We ran WC on VFePd3Ni3 in P-4m2, no. 115 and found that its net magnetization is 0.66 Bohr magnetons per atom.
We ran vdW-DF-cx on C54 TiGe2 in Fddd, no. 70 and found that its mean density of states in a window of roughly ±0.2 eV centred on E_F is 0.357 states/eV per atom.
We ran PBE on GaAlSb2(010) in Cm, no. 8 (8.2 Å film) and found that its mean nearest-neighbour (NN) spacing is 2.770 angstrom, its height difference between the highest and lowest nuclei in the film is 6.125 angstrom and its minimum distance between any two atoms is 2.698 angstrom.
We ran PBE on bcc In and found that its mean atomic volume is 27.8 Å³/atom. Experiment gives In (I4/mmm) a volume of 26.02 Å³/atom (diffraction).
When neutral carbon on the silicon site (next to 4 Ge) in Si3CGe2 in P3m1, no. 156 (24-atom cell, from the pure elements) is calculated with PBEsol, the energy of formation is 1.24 eV.
We ran PBE+D3(BJ) on HfVS4 in P2/m and found that its a-axis lattice constant is 5.581 angstrom, its b lattice parameter is 3.416 angstrom, its c-axis length is 5.934 angstrom, its ρ is 5.249 g/cm^3, its mean nearest-neighbour (NN) spacing is 2.416 angstrom and its lattice angle β of the conventional cell is 90.12 °.
We ran r2SCAN on AgTlSe(010) in Pnma, no. 62 (4.6 Å film) and found that its electron affinity (EA) is 2.87 eV.
We ran r2SCAN+D3(BJ) on a 2D sheet of TaS2 in R-3m, no. 166 (1 layer) and found that its cleavage energy E_cl is 0.44 J/m2.